DFT results

| Compound | Space group | measured | Functional | Result |
|---|---|---|---|---|
| LiYO2 | Pnma | LiYO2 (P21/c): volume = 12.87 Å³/atom (diffraction) | PBEsol | volume 12 Å³ per atom |
| Bi3PtRhTe | P21 | - | r²SCAN | volume 25 Å³ per atom |
| K2CuCrF6 | Fm-3m | - | r2SCAN+U | magnetic moment 0.0 μB per atom |
| Fe5Li3O8 | P1 | - | r²SCAN | formation energy -1.8 eV per atom |